Calculated properties

TiO₂-II by DFT (PBEsol) (remark: doubtful: two programs disagree under PBEsol) => mean atomic volume 10.1 Å3/atom; vs experimental value: TiO2 (P42/mnm): volume = 10.40 Å³/atom (diffraction)
TiTaNb₄N₆ in P6̄m2, no. 187 by DFT (PBEsol) => heat of formation -1.40 eV per atom
CaSiTeO₆ in P6̄c2, no. 188 by hybrid DFT (HSE06) => theoretical energy band gap 5.36 eV
Mg4Si3GeN8 in P1, +2.4% uniaxial strain along [010] by DFT (PBEsol) => lowest zone-centre optic mode frequency (negative when imaginary) 183.2 cm^-1, relative permittivity εr (electronic contribution, averaged over directions) 4.586, n∞ (orientational average) 2.142
LaBiO₄ in I4₁/a, no. 88 by SevenNet-l3i5 (machine-learned potential) (remark: without LO-TO splitting) => highest Γ-point phonon frequency 603 cm^-1
SrPt₃Sn₂ in P6/mmm, no. 191 by DFT (PBEsol) => lowest zone-centre optic mode frequency (negative when imaginary) -39.53 cm^-1
MgV₂Br₆ in C2/m, no. 12 by HSE06+D3(BJ) (remark: not the ground state) => largest local spin magnetic moment μ_spin 2.713 μB
MgHg2Zn2Te5 in R3m by HLE17 => theoretical smallest valence-to-conduction band gap at the same k-point 0.779 eV
Ni₂CuAl₃ in P3̄m1, no. 164 by hybrid DFT (HSE06) => elastic modulus C33 311.5 GPa, elastic modulus C44 67.10 GPa, ν_VRH 0.283, polycrystalline longitudinal elastic wave velocity vl 6.606 km s⁻¹, aggregate shear-wave velocity VS 3.631 km s⁻¹, Debye temperature (elastic) 523.8 K
In₂GaN₃ in P3̄m1, no. 164 by PET-OMat-S+D3(BJ) (machine-learned potential) => mean atomic volume 11.7 Å3/atom
Nb₄ZnAlN₂ in P6̄m2, no. 187 by DFT (PBEsol) => heat of formation -0.74 eV per atom
GaVO₄ in F4̄3m, no. 216 by r2SCANh => theoretical energy band gap 4.89 eV